Simulation summary

Calculations on K2NbO3F(001) (I4mm, tetragonal) with r²SCAN yield a specific surface energy of 0.21 J m⁻².
Calculations on Mg2Cu7Ag3 (R-3m, rhombohedral) with r²SCAN yield a V/N of 14.8 Å^3/atom.
Calculations on divanadium carbide (P-3m1, trigonal) with PBEsol yield a formation energy per atom of -0.53 eV atom⁻¹. In the lab, V2C (phase not stated) shows a formation enthalpy of -146 kJ/mol (298 K).
With r²SCAN, we obtain for HgTiS2 (R-3m, rhombohedral) a net spin moment of 0.00 μB/atom.
Calculations on MgAuScO3 (P2_1/m, monoclinic) with r²SCAN yield a formation energy per atom of -2.59 eV atom⁻¹.
Calculations on scheelite-type potassium perrhenate with r²SCAN yield a ⟨γ⟩_Wulff of 0.22 J m⁻², an area fraction of the dominant facet family in the Wulff shape of 47 %, a Wulff shape flatness of 1.04, an equilibrium crystal shape (ECS) elongation of 1, a Wulff shape sphericity Ψ of 0.93 and a formation energy E_f of 5 nm NPs of -2.024 eV atom⁻¹.
Calculations on Bi10Ge4O23 (P1, triclinic) (element: O, temperature: 1200, vacancies: 2) with PET-MAD corrected by r²SCAN, by classical dynamics yield a base-10 logarithm of the oxygen tracer diffusivity D* (or its upper bound) at 1200 K and 2% vacancies on the O sublattice, by MD using a DFT-corrected machine-learning potential of -6.38 cm²/s, a log O-ion conductivity (or upper bound) at 1200 K with 2% O vacancies of -0.88 log₁₀ of S/cm and an Arrhenius barrier E_act for O diffusion at a vacancy fraction of 2% on O sites, by MD with a DFT-corrected force field of 0.63 eV.
Calculations on KCr20S32 (C2/m, monoclinic) with r²SCAN yield a mass density of 3.20 g cm⁻³, a decomposition energy ΔE_d (compound minus competing phases) of 50 meV per atom, an atomisation energy per atom of 4.11 eV atom⁻¹ and a total density of states (TDOS) at E_F of 0.32 per eV per atom.
With derived from HSE06, and from the study of doping limits (r²SCAN, against HSE06's band edges), we obtain for Mg3Ga2Se6 (C2, monoclinic) a separation of the n-type and p-type Fermi-level pinning energies of 1.03 eV.
Calculations on TlGdSe2 (P6_3/mmc, hexagonal) with r²SCAN yield a net spin moment of 0.00 μB/atom.
Calculations on InGa2AlO6 (C2/m) with r²SCAN yield a bulk modulus K of 173 GPa.
Calculations on the (103) surface of La2Sb (I4/mmm) with r²SCAN+rVV10 yield a specific surface energy of 0.89 J m⁻².
Calculations on bismuthinite (bismuth sulfide) (Pnma, orthorhombic) with r²SCAN+D4 yield a rigidity modulus of 17 GPa and a tensile modulus of 45 GPa. Experiment gives Bi2S3 (Pnma) a Young's modulus of 41.5 GPa.
Calculations on SrCa2SnTe4 (Cm, monoclinic) with r²SCAN yield a mass density of 4.84 g cm⁻³, a decomposition energy ΔE_d (compound minus competing phases) of 20 meV per atom and an atomisation energy per atom of 3.81 eV atom⁻¹.
Calculations on Zr2Sn(10-10) (P6_3/mmc, hexagonal) with r²SCAN yield a specific surface energy of 1.64 J m⁻².
Calculations on Nd3Zn2Cl2 (I4/mmm) with r²SCAN+rVV10 yield a rigidity modulus of 25 GPa and a tensile modulus of 67 GPa.
Calculations on Nb4Ru5Sn4 (P-43m) with r²SCAN yield a bulk modulus K of 186 GPa.
Calculations on alpha-MoO3 (Pnma) with r²SCAN+U yield a bulk modulus K of 43 GPa.
With r²SCAN, we obtain for AgAuSe (C2/m, monoclinic) a mass density of 9.63 g cm⁻³, a decomposition energy ΔE_d (compound minus competing phases) of 8 meV per atom and an atomisation energy per atom of 3.06 eV atom⁻¹.
Calculations on AlRuO4 (P2_1/c, monoclinic) with r²SCAN yield a formation energy per atom of -1.98 eV atom⁻¹.
With r²SCAN, we obtain for Mo63Rh9Al8 (P4/mmm) a formation energy per atom of -0.18 eV atom⁻¹.
Calculations on the (10-1) surface of MoO2 (P21) with r²SCAN yield a ΔE_ads of undissociated H2 at the r²SCAN level of -0.27 eV.
Calculations on Ni5Cr2O8 (Immm, orthorhombic) (elements: metals) with r²SCAN+U yield a lowest antisite pair formation energy of -0.11 eV.
With r²SCAN, we obtain for Pb2Sc12N8S3 (P-6m2, hexagonal) a ⟨γ⟩_Wulff of 0.67 J m⁻², an area fraction of the dominant facet family in the Wulff shape of 66 %, a Wulff shape flatness of 3.62, an equilibrium crystal shape (ECS) elongation of 1, a Wulff shape sphericity Ψ of 0.67 and a formation energy E_f of 5 nm NPs of -1.801 eV atom⁻¹.
With r²SCAN, we obtain for TiTa3Ni12 (P4/mmm, tetragonal) a spin polarization of the current (negative for minority spin) of 0.00 %, a minimum plasma frequency over all directions of 3.93 eV, a max. eigenvalue of the ω_p tensor of 4.10 eV, a resistivity–mean free path product of 13.7 10⁻¹⁶ Ω m², a resistivity times electron mean free path along the axis where the product is smallest of 13.1 10⁻¹⁶ Ω m² and a ρ × λ (worst-case axis) of 15.2 10⁻¹⁶ Ω m².
With BEEF-vdW against the same mixture relaxed again, we obtain for Mn3Ni9Cd8In (Pm) (compare: mixture) a reaction energy for formation from competing phases with the BEEF-vdW functional of 128 meV per atom.
Calculations on Zr6Pd2Zn(001) (I4/mmm, tetragonal) with r²SCAN yield a specific surface energy of 1.65 J m⁻².
Calculations on the (010) surface of Lu2CdSe4 (Pnma) with r²SCAN+rVV10 (remark: perhaps lowered by a distortion) yield a specific surface energy of 0.76 J m⁻².
Calculations on the (104) surface of CaPt2Al2 (I4/mmm) with r²SCAN yield a specific surface energy of 1.24 J m⁻².
Calculations on NaAlThO4 (Pnma, orthorhombic) with HSE06 yield a net spin moment of 0.00 μB/atom.
With G0W0 from r²SCAN (with r²SCAN's spin-orbit coupling added), we obtain for BeSiAsP (Cc, monoclinic) a theoretical minimum direct band gap (G0W0+SOC) of 1.93 eV and a theoretical difference between the direct and fundamental band gaps (G0W0+SOC) of 0.00 eV.
With r²SCAN+U, we obtain for Co3V8O24 (P-1, triclinic) a mass density of 4.04 g cm⁻³ and a decomposition energy ΔE_d (compound minus competing phases) of 43 meV per atom.